Computed values

Task: estimate the DFT (PBEsol) result for Sr2AlO4 (space group I4/mmm).
Answer: volume per atom 12.6 Å3/atom

Q: What does Stillinger-Weber (force field) give for monoclinic CdHg2TeSSe (space group P2_1, no. 4)?
A: The volume per atom is 28.7 Å3/atom.

Q: What does r2SCAN+SOC give for monoclinic Y2In2Se (space group C2/m, no. 12)?
A: The volume per atom is 26.0 Å3/atom.

Task: estimate the DFT-LDA result for MgPtPd2 (space group P4/mmm) (-2% biaxial strain in the (001) plane).
Answer: volume per atom 14.4 Å3/atom

Q: What does DFT (PBEsol) give for rhombohedral Hg3ZnSTe3 (space group R3m, no. 160) (under biaxial strain of -1.2% in the (11-20) plane)?
A: The volume per atom is 29.9 Å3/atom.

Q: What does DFT-LDA give for cubic Cd2Si (space group Fm-3m, no. 225)?
A: The volume per atom is 20.9 Å3/atom.

Task: estimate the r2SCAN meta-GGA result for hexagonal ZrNbAlC (space group P6_3mc, no. 186).
Answer: volume per atom 15.8 Å3/atom

Q: What does r2SCAN meta-GGA give for hexagonal W5MoN6 (space group P-6m2, no. 187)?
A: The volume per atom is 10.2 Å3/atom.

Task: estimate the OFR2 result for orthorhombic CsPtH2 (space group Cmcm, no. 63).
Answer: volume per atom 21.4 Å3/atom

Q: What does r2SCAN meta-GGA give for tetragonal Ti2VB2 (space group P4/mbm, no. 127)?
A: The volume per atom is 11.1 Å3/atom.

Q: What does r2SCAN meta-GGA give for rhombohedral Cd2Sn2SeTe3 (space group R3m, no. 160)?
A: The volume per atom is 28.8 Å3/atom.

Task: estimate the r2SCAN meta-GGA result for cubic Mn2PtSn (space group F-43m, no. 216) (remark: not the ground state).
Answer: volume per atom 16.6 Å3/atom

Task: estimate the PET-OMAD-S (machine-learned potential) result for rhombohedral TaZrMoP3 (space group R3, no. 146).
Answer: volume per atom 15.8 Å3/atom

Task: estimate the DFT (PBEsol) result for SrPb2S3 (space group P-3m1).
Answer: volume per atom 26.2 Å3/atom

Task: estimate the PET-OMat-S (machine-learned potential) result for cubic Sr3GeO5 (space group P-43m, no. 215) (P = 15 GPa).
Answer: volume per atom 14.9 Å3/atom

Task: estimate the optPBE-vdW result for orthorhombic Be3HgS2Se2 (space group Fmm2, no. 42).
Answer: volume per atom 18.8 Å3/atom

Task: estimate the DFT-LDA result for SrSn3Se4 (space group Pm-3m).
Answer: volume per atom 26.6 Å3/atom

Q: What does r2SCAN meta-GGA give for Al2BPAs2 (space group P3m1)?
A: The volume per atom is 19.1 Å3/atom.

Task: estimate the DFT-LDA result for monoclinic Cu2HgGeS2Te2 (space group C2, no. 5) (under biaxial strain of +2% in the (010) plane).
Answer: volume per atom 23.0 Å3/atom

Q: What does r2SCAN meta-GGA give for triclinic Zn3CdSSe2Te (space group P1, no. 1)?
A: The volume per atom is 24.7 Å3/atom.

Task: estimate the r2SCAN meta-GGA result for LN-type zinc metatitanate (under biaxial strain of +3% in the (0001) plane).
Answer: volume per atom 10.6 Å3/atom

Q: What does HSE06 hybrid DFT give for tetragonal KNa2VO4 (space group I-42m, no. 121)?
A: The volume per atom is 15.2 Å3/atom.

Q: What does r2SCAN meta-GGA give for orthorhombic CdZnSSe (space group Pmm2, no. 25)?
A: The volume per atom is 24.0 Å3/atom.

Q: What does rVV10 give for triclinic tungsten oxytetrabromide (WOBr4) (space group P1, no. 1)?
A: The volume per atom is 26.3 Å3/atom.

Task: estimate the DFT-LDA result for ScSeO (space group Cmce).
Answer: volume per atom 14.7 Å3/atom

Q: What does DFT (PBEsol) give for orthorhombic Rb2AuAs (space group Cmcm, no. 63)?
A: The volume per atom is 31.8 Å3/atom.

Q: What does DFT (PBEsol) give for ZrNbAl4 (space group F-43m)?
A: The volume per atom is 16.4 Å3/atom.

Task: estimate the r2SCAN meta-GGA result for D019 Fe3Sn (uniaxially strained by -0.5% along [1-100]).
Answer: volume per atom 14.1 Å3/atom
As measured, unstrained Fe3Sn (P63/mmc) has a volume of 13.98 Å³/atom (diffraction).

Q: What does optB88-vdW give for HfTeH2 (space group R-3m)?
A: The volume per atom is 14.8 Å3/atom.

Q: What does PBEsol+D3(BJ) give for cubic Ba2ZnSeO6 (space group Fm-3m, no. 225)?
A: The volume per atom is 12.3 Å3/atom.

Q: What does DFT (PBEsol) give for Li7O2I3 (space group I4/mmm)?
A: The volume per atom is 16.2 Å3/atom.

Q: What does rev-vdW-DF2 give for HfWSn (space group I4/mmm)?
A: The volume per atom is 20.6 Å3/atom.